How well do first-principles methods describe defect chalcopyrite CdGa2S4?

Density: calculated: vdW-DF3-opt2 4.02 g/cm³; r²SCANh 3.96 g/cm³; DFT (r2SCAN) 3.95 g/cm³; r²SCAN+rVV10 4.03 g/cm³; HSEsol 4.07 g/cm³; DFT (PBEsol) 4.073 g/cm³; hybrid DFT (HSE06) 3.9 g/cm³; DFT (PBE) 3.831 g/cm³; r²SCAN+U 3.95 g/cm³ | lab: 4.03 g/cm³ (defect chalcopyrite)
Electron mass: calculated: BLYP+D3(BJ) 0.219 m_e; WC 0.205 m_e; SCAN 0.231 m_e; DFT (PBEsol) 0.207 m_e; r²SCAN+rVV10 0.25 m_e; DFT (r2SCAN) 0.238 m_e; DFT (LDA) 0.203 m_e; DFT (PBE) 0.215 m_e; TASK 0.293 m_e | lab: 0.21 m_e (single crystal, along c, 10 K, analysis of measured exciton spectra); 0.19 m_e (single crystal, in the basal plane, 10 K, analysis of measured exciton spectra)
Static dielectric constant: calculated: DFT (PBE) 9.54; DFT (r2SCAN) 8.7; DFT (PBEsol) 9.4; r²SCAN+rVV10 8.7 | lab: 9.6 (along c, 300 K)